1. cubic BaZrO3 [Pm-3m]: a learned potential, harmonic, on a structure that the potential relaxed and DFT didn't lowest zone-center optical phonon frequency (MLIP, imaginary shown as negative) 115 1/cm, highest Γ-point phonon frequency without LO-TO splitting (machine-learning potential) 521 1/cm, lowest vibrational wavenumber among modes that double the unit cell (machine-learned force field, negative when imaginary) -18 1/cm, highest phonon frequency from a machine-learned interatomic potential 821 1/cm [experimental value: highest zone-centre phonon = 516 cm⁻¹ (cubic perovskite, single crystal, infrared reflectivity with Kramers-Kronig analysis)]
2. LaCu3BeSi [P-6m2]: PBEsol density 6.87 g/cm3, total DOS at the Fermi energy 0.54 per eV per atom
3. Na7Ag [Fm-3m]: r2SCAN heat of formation 0.07 eV atom⁻¹
4. MgCdZnP2 [P2/m]: r2SCAN volume 19.0 Å3/atom
5. pseudobrookite-type MgTi2O5: r²SCAN+rVV10 net spin moment 0.00 μB/atom
6. BaCd2P2 [P-3m1]: HSE06 heat of formation -0.71 eV atom⁻¹
7. CaNb2O3(PO4)2 [C2/c]: r2SCAN density 3.65 g/cm3, energy above the convex hull of competing phases -9 meV/atom, cohesive energy per atom 6.17 eV atom⁻¹
8. CaMg4Tl2Ge [P4/mmm]: a learned potential, which relaxed it where DFT didn't volume after relaxation with a machine-learning potential only 24.32 Å3/atom, formation energy after relaxation with a machine-learned potential only -0.263 eV atom⁻¹, distance to the convex hull for the structure optimised solely with a machine-learnt potential 42 meV/atom
9. Cs2BaH4 [P42/ncm]: r²SCAN+rVV10 heat of formation -0.38 eV atom⁻¹
10. CsRb(OCN)2 [Pma2]: r2SCAN bulk modulus B_0 20 GPa
11. Cs2CdPb4 [Imm2]: r²SCAN+rVV10 min. optical phonon freq. (Γ point) 21 1/cm, max. Gamma-point phonon frequency (incl. LO/TO splitting) 151 1/cm
12. Sr2ZnGeN [P21/m]: r²SCAN+rVV10 heat of formation -0.67 eV atom⁻¹
13. LiBaLuF6 [P312]: r2SCAN total (electronic + ionic) dielectric constant 9.6
14. Cs2CaSnO4 [P2/c]: r2SCAN calculated E_g^dir 3.02 eV
15. IrTeI [C2/m]: r²SCAN+rVV10 density 8.84 g/cm3, energy above the convex hull of competing phases 41 meV/atom, cohesive energy per atom 4.07 eV atom⁻¹
16. MgTa2O3N2 [Cmcm]: HSE06 calculated E_g^dir 3.32 eV
17. Tl2PdBr2Cl2 [Cmmm]: r²SCAN+rVV10 density 5.68 g/cm3, energy above the convex hull of competing phases 10 meV/atom, cohesive energy per atom 2.97 eV atom⁻¹
18. Li2CaGeO4 [Pmn21]: r2SCAN density 3.49 g/cm3, energy above the convex hull of competing phases 13 meV/atom, cohesive energy per atom 5.00 eV atom⁻¹
19. KPdGe [P4/nmm]: r2SCAN net spin moment 0.00 μB/atom
20. HfCuSn [P63mc]: r2SCAN smallest principal value of the plasma frequency tensor 2.30 eV, intraband plasma frequency maximised over crystal directions 4.81 eV, v_F (rms) 4.98 10⁵ m/s, ρ × λ 23.1 10⁻¹⁶ Ω m², resistivity–mean free path product along the most favorable axis 12.0 10⁻¹⁶ Ω m², ρ_0λ along the worst transport axis 43.1 10⁻¹⁶ Ω m²
21. Na2BaSnS4 [I-42m]: r2SCAN ε_∞ 4.22, min. optical phonon freq. (Γ point) 75 1/cm, max. Gamma-point phonon frequency (incl. LO/TO splitting) 375 1/cm
22. ThSi2-type BaGe2 [I41/amd]: PBEsol with the coupling to phonons electronic specific heat coefficient γ 5.36 mJ/(mol K²)
23. CaAl2O4 [P21/m]: a calculation of effective masses (r²SCAN on HSE06's structure, without spin-orbit coupling) average hole effective mass 1.27 mₑ, electron density-of-states effective mass 3.08 mₑ, smallest principal value of the conduction-band effective mass tensor 0.96 mₑ, m*_e along the heaviest axis 10.55 mₑ, energy separation to the next conduction band at the CBM 1.15 eV, hole density-of-states effective mass 3.01 mₑ
24. AcCuCdSe3 [Cmcm]: r2SCAN heat of formation -1.23 eV atom⁻¹
25. ordered NaBr0.4Cl0.6 [R-3m]: r2SCAN volume 23.7 Å3/atom
26. Li3CuS2 [Ibam]: r²SCAN+D4 net spin moment 0.00 μB/atom
27. YSiBr [P-3m1]: rev-vdW-DF2 volume 24.9 Å3/atom
28. Sc2TcBe [Fm-3m]: PBEsol logarithmically averaged phonon energy ħω_log 19.4 meV, defect-free London length λ_L 52 nm, clean-limit coherence length 137 nm, spread of SC gap Δ(k) over the FS 11 %, λ_ep⟨(ħω)²⟩ 386 meV²
29. Cu2PdWTe4 [P-42m], temperature: 300, bands: hse06, carriers: electrons, doping: 19: phonons at Γ and the response to a field (r²SCAN) static relative permittivity supplied to AMSET 11.3, effective polar phonon energy 16 meV
30. Th3Ge2 [P4/mbm]: r2SCAN heat of formation -0.75 eV atom⁻¹
31. PtGaO2 [R-3m]: r2SCAN r2SCAN resistivity of a square wire of width 8 nm at 300 K 11.3 μΩ cm
32. AuZnGa [F-43m]: r2SCAN density 10.02 g/cm3, energy above the convex hull of competing phases -2 meV/atom, cohesive energy per atom 2.79 eV atom⁻¹, total DOS at the Fermi energy 0.32 per eV per atom